First-principles data

Q: What does DFT-HSE06 give for tantalum pentoxide (Pmmn)?
A: The calculated widest gap near the Fermi level is 3.767 eV and the calculated gap between filled and empty levels is 3.767 eV.
In the lab, Ta2O5 (Amm2) shows a band gap of 4.0 eV (powder, diffuse reflectance).